Computed values

DFT (r2SCAN) run on barium manganate (space group I4₁/amd, #141) finished: cell volume per atom = 17.5 Å³ per atom; vs expt.: BaMnO4 (Pnma): volume 15.10 Å³/atom (diffraction)
DFT (r2SCAN) run on Au₂AgIn (space group Pmmn, #59) finished: bulk modulus B = 111 GPa
DFT (r2SCAN) run on L12 LaTl₃ (space group Pm3̄m, #221), (110) face finished: surface energy = 0.74 J m-2
r2SCAN+rVV10 run on ordered Hf₀.₅Zr₀.₅I₃ (space group Pmn2₁, #31) finished: D_calc = 5.63 g/cm³, energy above the lowest-energy combination of other phases = -3 meV/atom, E_coh = 3.73 eV atom⁻¹
HSEsol run on ordered In₀.₂₅Al₀.₇₅P (space group P4̄3m, #215) finished: magnetization M = 0.00 μB per atom
r2SCAN+rVV10 run on Ni₂SbTe₃ (space group P2₁, #4) finished: D_calc = 8.13 g/cm³, energy above the lowest-energy combination of other phases = 56 meV/atom, E_coh = 3.55 eV atom⁻¹, Fermi-level density of states = 0.55 per eV per atom
DFT (r2SCAN) run on ThCN (space group C2/m) finished: cell volume per atom = 17.0 Å³ per atom
r2SCAN+rVV10 run on MnAs₂O₆ (space group P3̄1m, #162) finished: cell volume per atom = 10.3 Å³ per atom